{"compound": "Zr3Au", "space_group": "P4/mmm", "method": "DFT-r2SCAN", "V/N [Å3/atom]": 21.6, "experimental value": "Zr3Au (Pm-3n): volume 20.64 Å³/atom (diffraction)"}
{"compound": "C16H8Br2As2O2", "space_group": "No. 14", "method": "r2SCAN+D3(BJ)", "remark": "doubtful: the cells may differ in a second way, such as a distortion that only some of them made, so their differences needn't come from the stated change", "V/N [Å3/atom]": 12.0}
{"compound": "LiZnCdGaSe4", "space_group": "I-4", "system": "+0.75% biaxial strain in the (110) plane", "method": "DFT-HSE06", "V/N [Å3/atom]": 24.9}
{"compound": "intermetallic Ba2MgAgAl4", "space_group": "No. 12", "method": "DFT-r2SCAN", "V/N [Å3/atom]": 28.5}
{"compound": "Nb3Mo5", "space_group": "Imm2", "method": "DFT-HSE06", "V/N [Å3/atom]": 16.2}
{"compound": "Mn3Mg2S2Te3", "space_group": "No. 160", "method": "MACE-MPA-0 (machine-learned potential)", "V/N [Å3/atom]": 29.0}
{"compound": "Sr2CuZn2Sb3", "space_group": "P63/mmc", "system": "at 2 GPa", "method": "MACE-MPA-0+D3(BJ) (machine-learned potential)", "V/N [Å3/atom]": 24.9}
{"compound": "GaAlCuCo2Ti", "space_group": "No. 25", "system": "Pmm2 configuration, 0% heteroatomic pairs", "method": "PET-OMat-S (machine-learned potential)", "V/N [Å3/atom]": 12.8}
{"compound": "ordered Ga0.4Al0.6As", "space_group": "No. 8", "method": "GFN1-xTB (tight binding)", "V/N [Å3/atom]": 22.6}
{"compound": "quaternary Heusler CoFeCrGe", "system": "+1.6% equibiaxial strain in (001)", "method": "r2SCAN+rVV10", "V/N [Å3/atom]": 11.4}
{"compound": "CoPd5", "space_group": "P-6m2", "system": "-0.8% biaxial strain in the (0001) plane", "method": "DFT-PBEsol", "V/N [Å3/atom]": 13.9}
{"compound": "InB3SbAs3", "space_group": "No. 1", "method": "DFT-r2SCAN", "V/N [Å3/atom]": 18.1}
{"compound": "Zr4TiMg5", "space_group": "P4/mmm", "system": "+1% biaxial strain in the (001) plane", "method": "DFT-r2SCAN", "V/N [Å3/atom]": 21.3}
{"compound": "intermetallic Hf4Mn2Fe3Co3", "space_group": "No. 12", "method": "DFT-PBEsol", "V/N [Å3/atom]": 13.3}
{"compound": "Ag3BiSe4 (silver bismuth selenide)", "space_group": "No. 42", "method": "MACE-MPA-0 (machine-learned potential)", "V/N [Å3/atom]": 28.9}
{"compound": "intermetallic Pd2AuSn", "space_group": "No. 123", "method": "MACE-MPA-0 (machine-learned potential)", "V/N [Å3/atom]": 17.6}